Computed values

Cd23Mg8GeSe32 (P-42m, #111)
functional: HSEsol
cell volume per atom: 27.5 A^3/atom

scheelite-type barium tungsten oxide
functional: HSE06 hybrid DFT
cell volume per atom: 17.0 A^3/atom

chromium iron phosphide (CrFe15P64) (C2, #5)
functional: r2SCAN meta-GGA
cell volume per atom: 14.2 A^3/atom

K2Mg3SiP4 (C222)
functional: HSE06 hybrid DFT
cell volume per atom: 24.4 A^3/atom

double perovskite RuGdSr2O6
functional: r2SCAN meta-GGA
cell volume per atom: 13.9 A^3/atom

pucherite (bismuth vanadium tetraoxide)
functional: r2SCAN meta-GGA
cell volume per atom: 13.3 A^3/atom
observed: volume 13.46 Å³/atom (diffraction)

BiSc23Al40O96 (C222)
functional: r2SCAN meta-GGA
cell volume per atom: 10.0 A^3/atom

Sn8MnZn7Cu16S32 (I-4, #82)
functional: r2SCAN meta-GGA
cell volume per atom: 19.9 A^3/atom

titanium tin nitride (Ti3SnN) (Cmcm, #63)
functional: r2SCAN meta-GGA
cell volume per atom: 14.9 A^3/atom

ThCo2Ni3 (Cmmm)
functional: r2SCAN meta-GGA
cell volume per atom: 13.9 A^3/atom

Nb8Ti8ScSb7O48 (P1, #1)
functional: r2SCANh
cell volume per atom: 12.2 A^3/atom

BiTeO4 (Cc, #9)
functional: HSE06+D3
cell volume per atom: 13.5 A^3/atom

Ti-Nb-Mo compound Ti2Nb3Mo4 (P-3m1, #164)
functional: r2SCAN meta-GGA
cell volume per atom: 16.4 A^3/atom

Cs4CdAs14 (P21/c)
functional: r2SCAN+rVV10
cell volume per atom: 33.5 A^3/atom
observed: volume 33.59 Å³/atom (200 K, diffraction)

barium mercury nickel fluoride (Ba8HgNi7F32) (P1, #1)
functional: r2SCAN+U
cell volume per atom: 15.0 A^3/atom

cobalt manganese oxide (Co3MnO8) (P6_3mc, #186)
functional: HSE06 hybrid DFT
cell volume per atom: 9.4 A^3/atom